{"formula": "Pt5S3Se5Te2", "sg": "P3m1, No. 156", "case": "external pressure of 6 GPa", "xc": "rVV10", "density of states within about 0.4 eV of the Fermi level [states/eV per atom]": 0.305}
{"formula": "Ge2Sn5C", "sg": "Amm2, No. 38", "xc": "r²SCAN+SOC", "density of states within about 0.4 eV of the Fermi level [states/eV per atom]": 0.327}
{"formula": "TaMnIr2", "sg": "P4/mmm, No. 123", "xc": "TASK", "density of states within about 0.4 eV of the Fermi level [states/eV per atom]": 0.605, "spin polarisation near the Fermi level [%]": -17.76, "largest spin moment on one atom [μB]": 3.665}
{"formula": "Zr2AlN", "sg": "C2/m, No. 12", "xc": "AM05", "density of states within about 0.4 eV of the Fermi level [states/eV per atom]": 0.379}
{"formula": "fluorite-type LaH2", "sg": "Fm-3m", "xc": "PBEsol", "density of states within about 0.4 eV of the Fermi level [states/eV per atom]": 0.311, "Drude plasma energy (mean over directions) [eV]": 3.927, "resistivity times mean free path, ρλ (mean over directions) [10⁻¹⁶ Ω m²]": 16.88, "experiment": "LaH2 (Fm-3m): plasma energy 3.88 eV (film, ellipsometry)"}
{"formula": "Gd2Ir3Ga", "sg": "R-3m, No. 166", "xc": "r²SCAN", "density of states within about 0.4 eV of the Fermi level [states/eV per atom]": 0.568, "spin polarisation near the Fermi level [%]": 7.76, "largest spin moment on one atom [μB]": 7.132}
{"formula": "Mn2Fe2N", "sg": "P4/mmm, No. 123", "xc": "rev-vdW-DF2", "density of states within about 0.4 eV of the Fermi level [states/eV per atom]": 1.149, "spin polarisation near the Fermi level [%]": -18.00, "largest spin moment on one atom [μB]": 2.961}
{"formula": "Nb2Ni4Al3Ge3", "sg": "I4/mmm", "case": "at 5 GPa", "xc": "PBEsol", "density of states within about 0.4 eV of the Fermi level [states/eV per atom]": 0.359}